Calculated properties

We ran SevenNet-0 (machine-learned potential) on ZnSiN2 (space group P-6m2) and found that its bulk modulus B$_0$ is 193 GPa.

We ran PBE on NbVN2 (space group P-6m2) and found that its cell volume per atom is 9.8 Å³ per atom.

We ran PBEsol on Bi1 O2 S1 Sc1 (space group I4mm) and found that its density ρ is 6.835 g/cm3, its avg. NN distance r$_{NN}$ is 2.322 Å, its cell parameter a is 3.671 Å, its c is 11.47 Å and its ⟨d$_{NN}$⟩ (S site, 12-fold coordination) is 3.139 Å.

We ran LAK on Hf1 Li1 Se1 Te1 (space group R3m) (at 8 GPa) and found that its theoretical E$_{gap}$ is 0.00 eV.

When Bi4 Ge1 Te7 (space group P$\bar{3}$m1) (+3% biaxial strain in the (0001) plane) is calculated with rev-vdW-DF2, the lattice strain Δd/d$_0$ of the (0001) planes is -3.316 %.

We ran PET-OMAD-S (machine-learned potential) on NbCu (space group Pm-3m) and found that its cell volume per atom is 14.8 Å³ per atom.

When As1 Ga7 P6 (space group R3m) is calculated with LDA, the bulk modulus B$_0$ is 87 GPa.

When AsSb (space group Cmc21) is calculated with rev-vdW-DF2, the cell volume per atom is 26.7 Å³ per atom. As measured, AsSb (R-3m) has a volume of 25.35 Å³/atom (diffraction).

When N8 Si5 Zr1 (space group R$\bar{3}$m) is calculated with GFN1-xTB (tight binding) (remark: doubtful), the electron effective mass is 2.59 m0.

We ran vdW-DF-C09 on α-LiAlO$_2$ (+2.4% uniaxial strain along [1-100], other dimensions held) and found that its lowest ω$_{opt}$(Γ) (< 0 if imaginary) is 225.7 1/cm.

We ran PBE+U on Co1 Ni3 O6 (space group Pm) and found that its net magnetic moment μ is 0.50 μ_B/atom.

We ran PBE on N2 Ta1 Ti1 (space group P$\bar{6}$) (on the lattice of TaVN2) and found that its theoretical E$_{gap}$ is 0.00 eV.

We ran WC on anti-Ruddlesden-Popper Ba$_4$Sb$_2$O (space group I4/mmm) and found that its theoretical direct gap E$_g$,dir is 0.622 eV.

We ran AM05 on N2 O3 Zr3 (space group Cmc2$_1$) (remark: doubtful) and found that its reciprocal of the direction-averaged inverse hole effective mass is 1.756 m0.

When Fe1 Ni2 Pt1 (space group P2/m) (+2.25% biaxial strain in the (010) plane) is calculated with PBEsol, the cell parameter a is 5.259 Å, the b-axis length is 3.518 Å, the c is 8.259 Å, the density ρ is 12.58 g/cm3, the avg. NN distance r$_{NN}$ is 2.507 Å and the minimum first-shell coordination distance d$_{min}$ of Ni is 2.462 Å.

When Ba2 Bi1 O6 Ta1 (space group P4/mmm) is calculated with LDA, the density of electronic states g(E) within roughly 0.2 eV on either side of the Fermi level is 0.098 states/eV per atom.

We ran WC on ZrAl2Sn (space group Pmm2) (+1% uniaxial strain along [100]) (remark: doubtful) and found that its average Fermi velocity is 4.767 10⁵ m/s.

We ran PBE on NbMo (space group Cmmm) and found that its cell parameter a is 3.225 Å, its b-axis length is 4.593 Å, its c is 4.522 Å, its density ρ is 9.364 g/cm3 and its avg. NN distance r$_{NN}$ is 2.777 Å.

We ran PBEsol on CaMg2As2 (space group P-3m1) and found that its cell volume per atom is 22.9 Å³ per atom. When it is measured, the volume is 23.26 Å³/atom (diffraction).

When Br1 Cs1 I5 Rb1 Si1 (space group Imm2) (+2.4% biaxial strain in the (001) plane, other dimensions held) is calculated with PBEsol, the theoretical E$_{gap}$ is 0.31 eV.

When Mg1 S3 Se3 Zn5 (space group P3m1) is calculated with SevenNet-0 (machine-learned potential), the bulk modulus B$_0$ is 59 GPa.

When NbRu4MoC6 (space group P-6m2) (+1.5% uniaxial strain along [0001]) is calculated with PBEsol, the cell parameter a is 2.881 Å, the c is 16.72 Å, the density ρ is 9.195 g/cm3, the avg. NN distance r$_{NN}$ is 2.146 Å, the minimum first-shell coordination distance d$_{min}$ of Ru is 2.121 Å and the longest Ru–neighbour distance in the first coordination sphere is 2.196 Å.

We ran PBEsol on CoPtNi2 (space group R-3m) and found that its density of electronic states g(E) within roughly 0.2 eV on either side of the Fermi level is 1.223 states/eV per atom, its average Fermi velocity is 3.056 10⁵ m/s, its spin polarization around the Fermi energy is -71.51 % and its largest local magnetic moment (spin contribution) is 1.777 Bohr magnetons.

We ran EAM (force field) on Fe8Co5Ni3 (space group P2/m) (+1.6% biaxial strain in the (001) plane, other dimensions held) (remark: doubtful: it relaxed to a cell whose proportions differ from the given one's by over 8%) and found that its strain energy E$_s$ is 6.557 meV per atom and its mean in-plane normal stress in the tension-positive convention is 5.563 GPa.

When Hf2 La1 Na1 O6 (space group I$\bar{4}$2m) is calculated with r2SCAN, the density ρ is 7.753 g/cm3, the avg. NN distance r$_{NN}$ is 2.159 Å, the cell parameter a is 5.654 Å, the c is 8.240 Å and the ⟨d$_{NN}$⟩ (Hf site, 6-fold coordination) is 2.064 Å.

We ran revTPSS on Ge1 O4 Ti1 (space group P$\bar{4}$2$_1$m) (-2.25% biaxial strain in the (001) plane) and found that its theoretical E$_{gap}$ is 1.64 eV.

We ran PBEsol on Ni1 Si1 Ti2 (space group I$\bar{4}$m2) and found that its cell volume per atom is 13.6 Å³ per atom.

We ran PBEsol on Ge1 O4 Si1 (space group C2) (+1.5% uniaxial strain along [100]) and found that its theoretical direct gap E$_g$,dir is 4.288 eV.

We ran TPSS on C2 Ge1 Si11 (space group R3m) and found that its density of electronic states g(E) within roughly 0.4 eV on either side of the Fermi level is 0.105 states/eV per atom.

When C2 N2 Nb3 Ta1 (space group Pmm2) (+1% biaxial strain in the (001) plane) is calculated with r2SCAN, the longest Nb–neighbour distance in the first coordination sphere is 2.274 Å and the lattice strain Δd/d$_0$ of the (001) planes is -0.543 %.

We ran r2SCAN on Cu1 O4 Sn3 (space group Pmm2) (remark: doubtful: it includes the strain energy of another functional's geometry) and found that its E$_f$ is -1.14 eV per atom.

When O6 Pb2 Sn1 Ti1 (space group P4/mmm) is calculated with PBE, the electron effective mass is 0.30 m0.